Simulation summary

monoclinic Si4CGe3 in Pm, #6 by PET-MAD-S 1.6 (machine-learned potential) => volume per atom 18.4 Å³/atom
W2Mo3N5 in P-6m2, +2.4% uniaxial strain along [0001] by r²SCAN+rVV10 => computed electronic band gap 0.00 eV
monoclinic Cd2HgF6 in C2/m, #12 by DFT-PBEsol => ΔEf -1.92 eV per atom
hexagonal RbAu5 in P6/mmm, #191 by PET-OMAD-S (machine-learned potential) => volume per atom 21.2 Å³/atom [experiment: volume = 21.30 Å³/atom (diffraction)]
trigonal InAl2As2Bi in P3m1, #156 by DFT-PBEsol => DOS within ~0.2 eV of EF 0.200 states/eV per atom, Voigt–Reuss–Hill shear modulus 18.64 GPa, Young's modulus E in the Hill approximation 49.78 GPa, elastic constant C11 76.88 GPa, elastic constant C12 33.47 GPa, elastic constant C13 35.13 GPa
cubic DyCoHg3 in Pm-3m, #221 by DFT-PBE => cell parameter a 6.836 Å
Sn2Si4As3P3, two-dimensional (2D) nanosheet by DFT-r2SCAN => EA 3.88 eV
Cu2O in Pn-3m, +4.5% uniaxial strain along [110], other dimensions held by MACE-MPA-0 (machine-learned potential) (remark: without LO-TO splitting) => maximum zone-center phonon frequency (no LO-TO splitting) 550 cm^-1 [experiment: unstrained Cu2O (cuprite, Pn-3m): highest zone-centre phonon = 605 cm⁻¹ (single crystal, infrared reflectance with Kramers-Kronig transformation)]